DFT results

With r2SCAN meta-GGA, we obtain for Hf2Pd3Hg in P4mm a 450 nm reflectance of 45 %, a 550 nm reflectance of 42 %, a 633 nm reflectance of 41 % and a 650 nm reflectance of 41 %.

With r2SCAN meta-GGA, we obtain for Zr2PdPtGa2 in P-6m2 a N_4d(EF) of Zr in states/(eV·Zr atom) of 0.59, a N_4d(EF) of Pd in states/(eV·Pd atom) of 0.20, a N_5d(EF) of Pt in states/(eV·Pt atom) of 0.21, a N_4s(EF) of Ga in states/(eV·Ga atom) of 0.024 and a N_4p(EF) of Ga in states/(eV·Ga atom) of 0.27.

Calculations on Re6Eu2S11 in R-3c, #167 with r2SCAN meta-GGA yield a pressure coefficient of the band gap dE_g/dP of -33.4 meV/GPa, a calculated band gap volume deformation potential of 2.02 eV, a calculated slope of the minimum direct gap vs. ln(V/V0) of 2.01 eV, a d ln μ/d ln V of the magnetic moment μ of 0.01 and an inverse volume compressibility of 60.5 GPa.

With r2SCAN+U, we obtain for NbV3O8 in Cm a B0 of 166 GPa.

With r2SCAN+rVV10, we obtain for C6H4N2O2S in P21/c, #14 an atomic volume of 11.3 Å³/atom. In the lab, it shows a volume of 11.74 Å³/atom (100 K, diffraction).

Calculations on ZnRhRuSb in F-43m, #216 with r2SCAN meta-GGA yield an imaginary part of the dielectric constant due to interband transitions at 3 eV of 14 and an imaginary part of the dielectric constant due to interband transitions at 5 eV of 5.7.

With r2SCAN meta-GGA, we obtain for V2TiAs3 in Pmc21, #26 a resistivity–mean free path product along the worst axis of 352 ×10⁻¹⁶ Ω m².

With r2SCAN meta-GGA, we obtain for PuAg2CaS4 in I-4m2, #119 an absolute local spin moment on Pu including SOC of 4.05 Bohr magnetons and a net spin magnetisation including spin-orbit coupling of 3.99 μB per formula unit.

Calculations on CsTl2InCl6 in R-3 with r2SCAN+rVV10 yield an atomic volume of 33.2 Å³/atom.

Calculations on Zn4YSr in P6/mmm, #191 with r2SCAN meta-GGA yield a resistivity–mean free path product along the worst axis of 28.2 ×10⁻¹⁶ Ω m².

Calculations on PdRhMg2 in Fm-3m, #225 with r2SCAN meta-GGA yield a plasma frequency ωp of 5.70 eV, an rms electron group velocity at EF of 8.95 ×10⁵ m/s and a ρλ of 14.3 ×10⁻¹⁶ Ω m².

With r2SCAN meta-GGA, we obtain for AgPd3 in Imm2, #44 a palladium 4d occupation number per atom of 9.3, a centroid of the occupied Pd 4d PDOS (EF = 0) of -2.24 eV, a silver 4d occupation number per atom of 9.8 and a centroid of the occupied Ag 4d PDOS (EF = 0) of -4.15 eV.

Calculations on AuPd4Ti in Cmme, #67 with r2SCAN meta-GGA yield a bare Drude plasma energy of 2.95 eV, a minimum Drude plasma frequency over polarization directions of 2.11 eV, a solar absorptance of an opaque sample of 36 %, a fraction of daylight transmitted by a 10-nm-thick film of 11 %, a width of the photon-energy range with hyperbolic dispersion of 0.00 eV and an average interband contribution to Im(ε) in the 800–2500 nm range of 49.

With r2SCAN meta-GGA, we obtain for CaFe2Si3 in Cmcm a principal EFG component Vzz at the Ca site of -1.59 ×10²¹ V/m², a Ca-site field-gradient asymmetry parameter of 0.34, a magnitude of e²qQ/h at the Ca site of 1.57 MHz, a highest NQR transition frequency for Ca of 0.332 MHz, a principal EFG component Vzz at the Fe site of 1.73 ×10²¹ V/m² and a Fe-site field-gradient asymmetry parameter of 0.67.

With r2SCAN meta-GGA, we obtain for Zr3N in R-3c a B0 of 140 GPa.

Calculations on Bi3LiO4Cl2 in Amm2, #38 with r2SCAN shifted to the HSE06 gap yield a zero-frequency electronic refractive index of 2.17, an ε_inf of 4.71, a real refractive index (589 nm) of 2.24, a double refraction at long wavelengths of 0.113, a birefringence value (Δn) at λ = 589 nm of 0.126 and an Abbe no. of 22.

With r2SCAN meta-GGA, we obtain for Co3TbB2 in P6/mmm, #191 a C_abs/V of a small sphere in water (400–700 nm) of 16 μm²/μm³ and a C_abs/V of a small sphere in water (700–1350 nm) of 4.7 μm²/μm³.

With r2SCAN+rVV10, we obtain for YLa2Sr3Te6 in C2/m, #12 a tellurium 5p occupation number per atom of 4.9 and a centroid of the occupied Te 5p PDOS (EF = 0) of -3.93 eV.

Calculations on acetic acid (C2H4O2) in Pna21, #33 with r2SCAN+rVV10 yield a carbon 2p occupation number per atom of 2.5, a mean energy of the filled carbon 2p states measured from the valence band edge of -4.15 eV, a hydrogen 1s occupation number per atom of 0.6, a mean energy of the filled hydrogen 1s states measured from the valence band edge of -4.42 eV, an oxygen 2p occupation number per atom of 4.6 and a mean energy of the filled oxygen 2p states measured from the valence band edge of -3.15 eV.

Calculations on C9H10EuNO12 in P-1, #2 with r2SCAN+rVV10 shifted to the HSE06 gap yield a direct-transition absorption onset at α = 1 × 10⁴ cm⁻¹ of 2.95 eV, a calculated excess of the optical onset over the energy gap of 0.01 eV, a direct-transition absorption onset at α = 10 × 10⁴ cm⁻¹ of 6.07 eV, a coefficient of direct absorption for 589 nm light of 0.00 per μm and a theoretical maximum power conversion efficiency of a 0.5 μm thick solar cell from direct absorption of 4.8 %.

Calculations on PdMnHf2 in Fm-3m, #225 with r2SCAN meta-GGA yield a C_abs/V of a small sphere in water (400–700 nm) of 16 μm²/μm³ and a C_abs/V of a small sphere in water (700–1350 nm) of 4.6 μm²/μm³.

With r2SCAN meta-GGA, we obtain for Pd2Ca2As in Immm, #71 a C_abs/V of a small sphere in water (400–700 nm) of 18 μm²/μm³ and a C_abs/V of a small sphere in water (700–1350 nm) of 5.6 μm²/μm³.

Calculations on CsPdHBr6 in P-1 with r2SCAN+rVV10 yield an energy spacing of the two uppermost valence bands of 0.18 eV.

Calculations on BaSrLaNbO6 in P222 with r2SCAN meta-GGA yield a magnitude of e²qQ/h at the Nb site of 5.38 MHz and a highest NQR transition frequency for Nb of 0.855 MHz.